{"compound": "HfTa2V3N6", "space_group": "P-6m2", "method": "HSE06", "formation energy [eV/atom]": -1.18}
{"compound": "MgZn4Te5", "space_group": "I-4m2", "method": "PET-MAD-S 1.6 (machine-learned potential)", "volume [Å³/atom]": 29.5}
{"compound": "CrSi2-type tantalum digermanide", "method": "r2SCAN", "volume [Å³/atom]": 16.0, "experimental value": "volume 15.79 Å³/atom (diffraction)"}
{"compound": "Ti2SSeTe2", "space_group": "Pm", "system": "on the lattice of Hf2SSeTe2", "method": "rVV10", "lowest optical phonon at the zone centre (negative if imaginary) [cm⁻¹]": 79.99}
{"compound": "Cs2Na2OI2", "space_group": "I4/mmm", "method": "PBEsol", "shear modulus (Hill average) [GPa]": 5.50, "Young's modulus (Hill average) [GPa]": 14.50, "elastic constant C11 [GPa]": 26.72, "elastic constant C12 [GPa]": 22.78, "elastic constant C13 [GPa]": 2.73, "elastic constant C33 [GPa]": 19.10}
{"compound": "Ti3Mo", "space_group": "Cmmm", "method": "HSE06", "density of states within about 0.2 eV of the Fermi level [states/eV per atom]": 1.025}
{"compound": "YCd2NbO6", "space_group": "R3", "method": "PBEsol", "bulk modulus [GPa]": 156}
{"compound": "MgCd4O5", "space_group": "I-4", "method": "HSE06", "electron effective mass [m_e]": 0.22}
{"compound": "KRuSe2", "space_group": "R3m", "method": "HSE06", "remark": "doubtful: the run may have ended in a false, metastable or unconverged electronic or spin state", "formation energy [eV/atom]": -0.62}
{"compound": "Ga2AlPAs2", "space_group": "P3m1", "system": "+1.5% biaxial strain in the (0001) plane, other dimensions held", "method": "RS-DDH", "calculated smallest direct gap [eV]": 1.501}
{"compound": "Ti2GeAsTe2", "space_group": "P-4m2", "system": "on the lattice of Ti2SiAsTe2", "method": "PBEsol+DMFT", "largest lasting moment of a d shell in the paramagnet [μB]": 0.112, "largest instantaneous moment of a d shell [μB]": 1.616, "mass enhancement of the quasiparticles": 1.149}
{"compound": "Ba2SbH", "space_group": "P4/nmm", "method": "r2SCAN", "hole mass (harmonic mean over directions) [m_e]": 0.372}
{"compound": "In5AlN6", "space_group": "Pmm2", "method": "optB88-vdW", "remark": "doubtful: the gap is so narrow that the bands may be crossed or inverted", "calculated band gap [eV]": 0.09}
{"compound": "CsKSe", "space_group": "P42/mmc", "method": "mBEEF", "formation energy [eV/atom]": -1.20}
{"compound": "Sn2SiC3", "space_group": "Imm2", "method": "PBE0-1/3", "remark": "doubtful: it includes the strain energy of another functional's geometry", "energy of mixing from SiC and SnC in the F-43m structure [meV/atom]": 64.30}
{"compound": "CaPbZr2O6", "space_group": "Imm2", "method": "SevenNet-l3i5 (machine-learned potential)", "volume [Å³/atom]": 14.1}
{"compound": "BaPdCuGa", "space_group": "R3m", "method": "HSE06", "volume [Å³/atom]": 23.8}
{"compound": "K2AcLaTe4", "space_group": "P2/m", "method": "SOGGA", "volume [Å³/atom]": 38.4}
{"compound": "Sr2SnSiO6", "space_group": "P2_1", "method": "r2SCAN", "hole mass (harmonic mean over directions) [m_e]": 3.100, "highest zone-centre vibration of the computed cell [cm⁻¹]": 995.0}
{"compound": "Zn3CdSb4P4", "space_group": "P1", "method": "PBEsol", "volume [Å³/atom]": 23.0}
{"compound": "Nb4TiN5", "space_group": "Amm2", "method": "HISS", "calculated band gap [eV]": 0.00}
{"compound": "LaCu2In3", "space_group": "P6/mmm", "method": "LDA", "remark": "without LO-TO splitting", "highest zone-center phonon [cm-1]": 223}
{"compound": "LaHgHfBi3", "space_group": "P2_1/m", "method": "r2SCAN", "density of states within about 0.4 eV of the Fermi level [states/eV per atom]": 0.355}
{"compound": "MgCdZn2S4", "space_group": "Amm2", "method": "r2SCAN", "remark": "doubtful", "mean lattice thermal conductivity at 300 K [W/(m K)]": 6.492, "mean lattice thermal conductivity at 300 K with a single isotope of each element [W/(m K)]": 6.650}
{"compound": "GaAlB3N5", "space_group": "R3m", "method": "PBEsol", "formation energy [eV/atom]": -0.89}
{"compound": "CsAgCdO2", "space_group": "C2/m", "method": "r2SCAN", "formation energy [eV/atom]": -0.92}
{"compound": "VZr2Se6", "space_group": "P-31m", "method": "rVV10", "magnetic moment [μB/atom]": 0.13}
{"compound": "Pb4SeTe3", "space_group": "P4/mmm", "method": "PBEsol", "formation energy [eV/atom]": -0.40}
{"compound": "BaPt4In", "space_group": "F-43m", "method": "HSE12s+SOC", "volume [Å³/atom]": 19.5}
{"compound": "Cd2SeTe", "space_group": "R3m", "method": "r2SCAN", "lowest optical phonon at the zone centre (negative if imaginary) [cm⁻¹]": 24.26}
{"compound": "L21 NbCo2Al", "system": "+1.6% biaxial strain in the (001) plane", "method": "HSE06", "calculated band gap [eV]": 0.00}
{"compound": "2H-niobium(IV) selenide", "method": "HSE06", "density of states within about 0.2 eV of the Fermi level [states/eV per atom]": 0.756}